MnMg3O4 (Cmmm) / r2SCAN+rVV10 / highest spin moment of any atom 4.334 μ_B
CoIrTi4 (P4/mmm), [100]–[001] shear strain: +1.2% / AM05+SOC (remark: doubtful: the run may have ended in a false, metastable or unconverged electronic or spin state) / highest spin moment of any atom 0.081 μ_B / maximum magnitude of the site-projected orbital moment 0.005 μ_B
BeMnTe2 (I-42d), on the lattice of BeZnTe2 / DFT (r2SCAN) / highest spin moment of any atom 4.374 μ_B
CrVCl4I2 (C2/m) / r2SCAN+rVV10 (remark: not the ground state) / highest spin moment of any atom 2.856 μ_B
C14H12CoN2O10 (P-1) / r2SCAN+rVV10 / highest spin moment of any atom 2.671 μ_B
TaMoTiO6 (P-31c), -1.5% uniaxial deformation along [11-20] / hybrid DFT (HSE06) / highest spin moment of any atom 2.506 μ_B
MnSO4 (Cmcm), (001) biaxial strain, ε = -2.4% / DFT (r2SCAN) / highest spin moment of any atom 4.199 μ_B / E_strain 6.037 meV atom⁻¹ / average in-plane stress (tensile positive) -3.362 GPa [measured: unstrained MnSO4 (Cmcm): ordered moment 4.8 μB (for Mn, 4.2 K, neutron powder diffraction)]
V10SrO15 (Cmce), +3% uniaxial deformation along [010] / optB88-vdW / highest spin moment of any atom 1.396 μ_B
Cs2FeF5 (P4/mmm) / DFT-PBEsol / highest spin moment of any atom 4.064 μ_B
CrOCl, sheet, -1% uniaxial strain in its plane, at right angles to a shortest lattice vector / DFT-PBEsol / highest spin moment of any atom 2.373 μ_B / E_strain 1.253 meV atom⁻¹ / uniaxial stress as force per unit width (positive for tension) -1.926 N/m
V2MnPbK2O8 (P-3m1), constrained to the K2BaMnV2O8 lattice / hybrid DFT (HSE06) / highest spin moment of any atom 4.584 μ_B
EuHCl (P4/nmm), -0.5% uniaxial strain along [110] / DFT (r2SCAN) / highest spin moment of any atom 6.802 μ_B / E_strain 0.110 meV atom⁻¹ / tension-positive uniaxial stress -0.380 GPa
Mo2Y2O7 (Fd-3m), (001) biaxial strain, ε = +1% / hybrid DFT (HSE06) / highest spin moment of any atom 1.804 μ_B
ZnV2O4 (I41/amd) / hybrid DFT (HSE06) / highest spin moment of any atom 1.819 μ_B [measured: ordered moment 0.65 μB (for V, 1.8 K, neutron powder diffraction)]
MnSrCl4 (P2/m), magnetic configuration: parallel / hybrid DFT (HSE06) / highest spin moment of any atom 4.589 μ_B
Fe3MnSi4 (R3) / DFT-PBEsol (remark: doubtful: the smearing may have much effect on the result) / highest spin moment of any atom 0.516 μ_B